Simulation summary

HfTiGe (Ima2); DFT (PBEsol); computed band gap: 0.00 eV
GaPV$_2$O$_8$ (C2/m, No. 12); DFT (PBEsol) (remark: without LO-TO splitting); highest optical phonon frequency at Γ: 866 1/cm
CdCaSrAsSb (Cmc2$_1$, No. 36); HSE06 hybrid DFT; longest Sb bond length in the first coordination shell: 3.397 Å
Ba2Cd2As2O (I4/mmm); DFT (PBEsol); stiffness matrix element C33: 75.18 GPa; stiffness matrix element C44: 14.78 GPa; ν$_H$: 0.286; longitudinal sound velocity v$_l$ (polycrystalline): 3.515 km/s; polycrystalline shear wave velocity: 1.923 km/s; Θ$_D$ (elastic): 218.4 K
Al$_2$In$_5$P$_4$As$_3$ (R3m, No. 160), (0001)-plane biaxial strain: +0.8%; r2SCAN meta-GGA; lowest ω$_{opt}$(Γ) (< 0 if imaginary): 30.67 1/cm
zincblende aluminum monophosphide (F$\bar{4}$3m, No. 216), (110)-plane biaxial strain: -0.5%; r2SCANh; computed band gap: 2.34 eV [observed: unstrained AlP (F-43m): band gap = 2.43 eV]
LiCsSeO$_4$ (F$\bar{4}$3m, No. 216); DSH; computed minimum direct energy gap: 9.188 eV
GaAgPdPt (Cmm2, No. 35); HSE06 hybrid DFT; computed band gap: 0.00 eV
GaAlTe3 (R32); PET-OMAD-S (machine-learned potential); stiffness matrix element C44: 8.21 GPa; ν$_H$: 0.385; longitudinal sound velocity v$_l$ (polycrystalline): 3.542 km/s; polycrystalline shear wave velocity: 1.531 km/s; Θ$_D$ (elastic): 171.9 K
cubic perovskite YbCsCl$_3$; BLYP+D3(BJ) (remark: doubtful); direction-averaged optical dielectric constant: 3.237; long-wavelength refractive index n$_∞$ averaged over polarisation directions: 1.799
ScHfB$_4$ (P6/mmm, No. 191), periodic 1/1 multilayer; HISS; mean density of states in a window of roughly ±0.4 eV centred on E$_F$: 0.172 states/eV per atom
Al$_6$RuTi (P4/mmm, No. 123); HISS; lowest ω$_{opt}$(Γ) (< 0 if imaginary): 125.8 1/cm
Ta3ZrC4 (P-6m2); rVV10; average volume per atom: 11.9 Å3/atom
ordered Mg$_{0.25}$Zn$_{0.75}$Te (P3m1, No. 156); B3PW91; computed band gap: 2.49 eV [observed: Mg0.25Zn0.75Te (alloy, F-43m): band gap = 2.4 eV (UV-vis-NIR transmittance)]
Zn4HgSeTe4 (I-4); r2SCAN meta-GGA; E$_f$: -0.53 eV atom⁻¹
Ti5Ir (Cmmm); r2SCAN meta-GGA; average volume per atom: 16.2 Å3/atom
H2Sb2ZrO6 (P-3m1); r2SCAN+D3(BJ); E$_f$: -1.50 eV atom⁻¹
ordered CaS$_{0.5}$Se$_{0.5}$ (R$\bar{3}$m, No. 166); DFT (PBEsol); static relative permittivity: 11.9
ordered Cs$_{0.5}$Rb$_{0.5}$Br (P$\bar{6}$m2, No. 187), periodic 1/1 multilayer; HSE12s; computed band gap: 5.16 eV
SnMg$_4$S$_5$ (Immm, No. 71); DFT (PBEsol); lowest ω$_{opt}$(Γ) (< 0 if imaginary): 83.68 1/cm
zirconium monotelluride (P4/nmm, No. 129), +2.4% (001) biaxial strain, out-of-plane dimension fixed; rVV10 (remark: without LO-TO splitting); highest optical phonon frequency at Γ: 184 1/cm
Ga$_6$InAs$_7$ (R3m, No. 160); PET-OMAD-S (machine-learned potential); B$_0$: 61 GPa
ordered ZnSe$_{0.5}$Te$_{0.5}$ (P3m1, No. 156); PET-MAD-S 1.6 (machine-learned potential); E$_f$: -0.70 eV atom⁻¹
Mo$_7$Ta (P4/mmm, No. 123); r2SCAN meta-GGA; average volume per atom: 15.9 Å3/atom